Measurements on Mg3NSb (Pm-3m) find a smallest direct gap of 1.3 eV (film, 295 K, optical absorption onset). At the PBEsol0 level, antiperovskite Mg3NSb (fixed Mg3NBi cell) shows a theoretical smallest valence-to-conduction band gap at the same k-point of 2.214 eV.